GGA-PBEsol run on 4H-germanium, neutral Ge vacancy (Vac_{Ge}) (site 1 of 2), 72-atom simulation cell finished: mean outward relaxation of the nearest neighbours around the defect = -0.425 Å, maximum displacement of a host atom from its unrelaxed position = 0.511 Å
RPBE run on Rh5Ir(100) surface in No. 12, 13.3 Å thick film (remark: doubtful: it includes the strain energy of another functional's geometry) finished: surface energy σ = 1.94 J/m^2
GGA-PBEsol run on Sn2Ga3Ba in No. 164 finished: mixing energy relative to BaSn5 and BaGa5 in the P6/mmm structure = -4.095 meV per atom
r²SCAN run on open-framework Si (Si24) in Cmcm, neutral Si vacancy (site 1 of 3), 36-atom cell (remark: doubtful: the moment doesn't fit the electron count, so bands are partly filled on this k-mesh) finished: total magnetization of the cell = 1.331 μ_B, largest single-site spin moment (m_max) = 0.216 μ_B
HSE06@PBE run on wurtzite magnesium telluride, S dopant on a Te site (S_{Te}), 1 of 18 replaced finished: theoretical largest eigenvalue gap in the neighborhood of the Fermi level = 3.177 eV, theoretical E_LUMO − E_HOMO = 3.177 eV [experimental value: undoped MgTe (β, wurtzite, P63mc): band gap 3.49 eV (direct)]
BLYP run on wurtzite cadmium telluride finished: theoretical energy gap = 0.58 eV [experimental value: CdTe (P63mc): band gap 1.47 eV (film, UV-Vis absorption)]
GGA-PBEsol run on Ga2AlIn3P3As3(010) surface in No. 8, 12.2 Å thick film finished: mean nearest-neighbour (NN) spacing = 2.435 Å, distance between the top and bottom atomic planes of the slab = 11.18 Å, shortest interatomic distance = 2.348 Å
GGA-PBE run on scheelite zirconium germanate(001) surface, 10.5 Å thick film finished: IP = 7.48 eV
HSE06@PBE run on rock-salt NaCl in No. 225 finished: theoretical lowest direct band-gap energy E_dir = 6.310 eV [experimental value: band gap 8.6 eV (298 K)]
r²SCAN+rVV10 run on ZnMgO2 in No. 12, Au dopant on a Zn site (Au_{Zn}) (site 2 of 2), 1 of 6 replaced finished: total magnetization of the cell = 1 μ_B, largest single-site spin moment (m_max) = 0.467 μ_B
SevenNet-l3i5+D3(BJ) (machine-learned potential) run on paraguanajuatite (bismuth(III) selenide) finished: formation energy = -0.41 eV/atom [experimental value: formation enthalpy -140 kJ/mol (tetradymite type, 273 K)]
optB88-vdW run on CrMoAs2I2, sheet (remark: doubtful: the cells may differ in a second way, such as a distortion that only some of them made, so their differences needn't come from the stated change) finished: density of electronic states g(E) within roughly 0.4 eV on either side of the Fermi level = 0.452 states/eV per atom, electron spin polarization in an energy window around EF = 2.81 %, largest single-site spin moment (m_max) = 2.812 μ_B
WC run on titanium disilicide, slab model of the (001) surface, thickness of about 7 Å, with substitution of the outermost Si by Sn finished: density of electronic states g(E) within roughly 0.2 eV on either side of the Fermi level = 0.583 states/eV per atom
optB86b-vdW run on indium(III) antimonide(010) surface in No. 59, 12.2 Å thick film (remark: doubtful: it includes the strain energy of another functional's geometry) finished: surface energy σ = 0.46 J/m^2
vdW-DF-cx run on wurtzite aluminum nitride, Zn dopant on an Al site (Zn_{Al}), 1 of 24 replaced finished: total magnetization of the cell = 0.925 μ_B, largest single-site spin moment (m_max) = 0.289 μ_B
Stillinger-Weber (force field) run on Cd5S3Se2(100) surface in No. 119, 8.4 Å thick film finished: surface energy σ = 0.85 J/m^2